Simulation summary

In experiments on CaSO4·2H2O (C2/c), the volume is 10.18 Å³/atom (4 K, diffraction). Within r2SCAN+D3, CaSO4·2H2O (C2/c, #15) is found to have a V/N of 10.0 Å3/atom.

Experimentally, Cs2Cd3Te4 (Ibam) has a band gap of 2.45 eV (direct). Within HSE06, Cs2Cd3Te4 (P42/mcm) is found to have a calculated minimum direct band gap of 2.08 eV.

Lu4Cu6S9 (P-1, #2) was studied in r²SCAN, where its ΔE_f equals -1.33 eV atom⁻¹.

Within r²SCAN, Ti2CoB2 (P4/mbm, #127) is found to have a rigidity modulus of 157 GPa and a Young's modulus of 377 GPa.